Computed values

Crystal & Space group & Case & Functional & Result & measured \\
\hline
rhombohedral Ni$_4$RuSi$_{10}$ & #166 & Ge$_{Si}$ (site 4 of 5), 10% Ge substitution & DFT (PBEsol) & lattice constant a 3.844 Å; lattice constant c 47.73 Å; mean distance from the doped site to its 10 nearest neighbours 2.626 Å; change in volume per atom 1.623 % & - \\
tetragonal Pd$_9$TeY$_2$ & #123 & Bi$_{Y}$, 1 in every 4 substituted & r2SCAN meta-GGA & lattice constant a 4.084 Å; lattice constant c 12.26 Å; mean distance from the doped site to its 12 nearest neighbours 2.891 Å; change in volume per atom 0.265 % & - \\
orthorhombic vanadium monoselenide & #63 & W$_{V}$, 1 in every 16 substituted & r2SCAN meta-GGA & lattice constant a 3.843 Å; lattice constant b 6.362 Å; lattice constant c 6.020 Å; mean distance from the doped site to its 6 nearest neighbours 2.635 Å; change in volume per atom -0.410 % & - \\
gamma′-trinickel aluminide & #221 & Co$_{Al}$, 1 in every 8 substituted & r2SCAN meta-GGA & lattice constant a 3.521 Å; mean distance from the doped site to its 12 nearest neighbours 2.466 Å; change in volume per atom -0.384 % & - \\
cubic CuO$_4$Rh$_2$ & #227 & P$_{O}$, 1 in every 16 substituted & r2SCAN meta-GGA & lattice constant a 8.582 Å; mean distance from the doped site to its 4 nearest neighbours 2.188 Å; change in volume per atom 2.646 % & - \\
hexagonal KNaRb$_4$Sb$_2$ & #187 & As$_{Sb}$ (next to 3 K and 8 Rb), 1 in every 8 substituted & r2SCAN meta-GGA & lattice constant a 5.932 Å; lattice constant c 11.43 Å; mean distance from the doped site to its 11 nearest neighbours 3.704 Å; change in volume per atom -1.858 % & - \\
Fe4Pd5 & I4/mmm & Cr substituting for Fe, 1 in 12 & r2SCAN meta-GGA & lattice constant a 8.019 Å; lattice constant c 3.922 Å; mean distance from the doped site to its 12 nearest neighbours 2.723 Å; change in volume per atom 0.859 % & - \\
NbZn2Ga & P4/mmm & - & r2SCAN meta-GGA & lattice constant a 3.874 Å; lattice constant c 3.990 Å & - \\
alpha-Si3N4 & P31c & Au substituting for Si (site 2 of 2), 1 in 12 & r2SCAN meta-GGA & lattice constant a 7.916 Å; lattice constant c 5.534 Å; mean distance from the doped site to its 4 nearest neighbours 2.080 Å; change in volume per atom 3.258 % & - \\
orthorhombic ordered Mg$_{0.5}$Zn$_{0.5}$Pd & #71 & - & DFT (PBEsol) & lattice constant a 4.106 Å; lattice constant b 4.125 Å; lattice constant c 6.837 Å; density 8.677 g/cm³; mean distance to the nearest neighbour 2.670 Å; mean distance from Pd to its 12 nearest neighbours 2.753 Å & - \\
AgGaTe2 & P-4m2 & - & r2SCAN meta-GGA & lattice constant a 4.332 Å; lattice constant c 6.548 Å & - \\
triclinic BiO$_6$VZn$_2$ & #2 & As$_{O}$ (site 1 of 6), 1 in every 24 substituted & HSE06 hybrid DFT & lattice constant a 5.907 Å; lattice constant b 6.840 Å; lattice constant c 7.249 Å; mean distance from the doped site to its nearest neighbour 2.320 Å; change in volume per atom 5.825 % & - \\
monoclinic As$_2$Rh$_2$Sr & #14 & - & r2SCAN meta-GGA & lattice constant a 4.228 Å; lattice constant b 11.38 Å; lattice constant c 8.435 Å; density 7.288 g/cm³; mean distance to the nearest neighbour 2.557 Å; β of the conventional cell 95.59 ° & a = 4.212, b = 11.056, c = 8.43 Å (monoclinic alpha phase, single crystal, 300 K, single-crystal XRD, on the paper's own axes) \\
orthorhombic CuO$_2$Sr & - & Na$_{Sr}$, 1 in every 8 substituted & r2SCAN meta-GGA & lattice constant a 3.581 Å; lattice constant b 16.15 Å; lattice constant c 3.884 Å; mean distance from the doped site to its 7 nearest neighbours 2.630 Å; change in volume per atom -1.461 % & - \\
Sr2Zn3O5 & Immm & - & r2SCAN meta-GGA & lattice constant a 3.361 Å; lattice constant b 4.200 Å; lattice constant c 18.30 Å & - \\
trigonal S$_2$Se$_2$SnTi & #164 & - & r2SCAN+D3(BJ) & lattice constant a 3.635 Å; lattice constant c 11.92 Å & - \\
TiTa5Al2C4 & P-3m1 & - & r2SCAN meta-GGA & lattice constant a 3.084 Å; lattice constant c 19.02 Å & - \\
monoclinic As$_2$Ga$_5$P$_2$Sb & #5 & - & DFT (PBEsol) & lattice constant a 12.62 Å; lattice constant b 5.659 Å; lattice constant c 8.926 Å; density 5.014 g/cm³; mean distance to the nearest neighbour 2.406 Å; β of the conventional cell 134.8 ° & - \\
tetragonal SrTiO3 & I4/mcm & Sc substituting for Ti, 1 in 8 & r2SCAN meta-GGA & lattice constant a 5.563 Å; lattice constant c 7.889 Å; mean distance from the doped site to its 6 nearest neighbours 2.058 Å; change in volume per atom 1.934 % & - \\
monoclinic lithium azide & #12 & - & r2SCAN meta-GGA & lattice constant a 5.541 Å; lattice constant b 3.295 Å; lattice constant c 4.849 Å & a = 5.627, b = 3.319, c = 4.979 Å (on the paper's own axes) \\
triclinic AlGa$_6$Sb$_7$ & #1 & - & r2SCAN meta-GGA & lattice constant a 4.346 Å; lattice constant b 9.697 Å; lattice constant c 10.63 Å & - \\
orthorhombic Al$_5$GaP$_3$Sb$_3$ & #25 & Ge$_{P}$ (site 2 of 2), 1 in every 6 substituted & r2SCAN meta-GGA & lattice constant a 4.045 Å; lattice constant b 12.51 Å; lattice constant c 5.872 Å; mean distance from the doped site to its 4 nearest neighbours 2.445 Å; change in volume per atom 0.896 % & - \\
orthorhombic Co$_3$IrRu$_2$ & #38 & In$_{Ru}$ (site 1 of 2), 1 in every 12 substituted & r2SCAN meta-GGA & lattice constant a 4.183 Å; lattice constant b 2.670 Å; lattice constant c 13.43 Å; mean distance from the doped site to its 12 nearest neighbours 2.664 Å; change in volume per atom 1.258 % & - \\
orthorhombic AuPd$_4$ & #71 & - & r2SCAN meta-GGA & lattice constant a 2.802 Å; lattice constant b 3.927 Å; lattice constant c 14.03 Å; density 13.40 g/cm³; mean distance to the nearest neighbour 2.759 Å; shortest distance between two atoms 2.748 Å & - \\
tetragonal AlGa$_2$In$_3$Sb$_6$ & #115 & Sn$_{In}$ (site 2 of 2), 1 in every 6 substituted & r2SCAN meta-GGA & lattice constant a 4.513 Å; lattice constant c 19.14 Å; mean distance from the doped site to its 4 nearest neighbours 2.862 Å; change in volume per atom 1.444 % & - \\
C15 Cr$_2$Ti & - & As$_{Cr}$, 1 in every 16 substituted & r2SCAN meta-GGA & lattice constant a 6.837 Å; mean distance from the doped site to its 6 nearest neighbours 2.478 Å; change in volume per atom 0.578 % & - \\
hexagonal GaIrSc & #189 & - & r2SCAN meta-GGA & lattice constant a 6.935 Å; lattice constant c 3.671 Å; density 9.998 g/cm³; mean distance to the nearest neighbour 2.653 Å; shortest distance between two atoms 2.567 Å & - \\
GeI$_2$La$_2$ & - & Br$_{I}$ in a sheet, 1 in every 14 substituted & r2SCAN meta-GGA & lattice constant a 4.497 Å; height between the outermost atoms 7.492 Å; mean distance from the doped site to its 3 nearest neighbours 3.100 Å; change in area per atom -0.273 % & - \\
tetragonal ordered Mg$_{0.5}$Zn$_{0.5}$Ga$_3$ & #123 & Si$_{Ga}$ (next to 8 Ga, 2 Mg and 2 Zn), 1 in every 24 substituted & r2SCAN meta-GGA & lattice constant a 4.096 Å; lattice constant c 8.266 Å; mean distance from the doped site to its 12 nearest neighbours 2.877 Å; change in volume per atom -0.231 % & - \\
orthorhombic Al$_4$AsPSb$_2$ & #38 & Cd$_{Al}$ (next to 2 As and 2 Sb), 1 in every 24 substituted & r2SCAN meta-GGA & lattice constant a 4.160 Å; lattice constant b 8.253 Å; lattice constant c 11.88 Å; mean distance from the doped site to its 4 nearest neighbours 2.682 Å; change in volume per atom 0.591 % & - \\
Y2HfC3 & C2/m & - & r2SCAN meta-GGA & lattice constant a 5.994 Å; lattice constant b 3.466 Å; lattice constant c 8.622 Å; density 7.274 g/cm³; mean distance to the nearest neighbour 2.421 Å; mean distance from Hf to its 6 nearest neighbours 2.348 Å & - \\
stannite copper cadmium tin selenide & #121 & Cr$_{Cu}$, 1 in every 10 substituted & r2SCAN meta-GGA & lattice constant a 5.870 Å; lattice constant c 11.54 Å; mean distance from the doped site to its 4 nearest neighbours 2.548 Å; change in volume per atom 1.101 % & - \\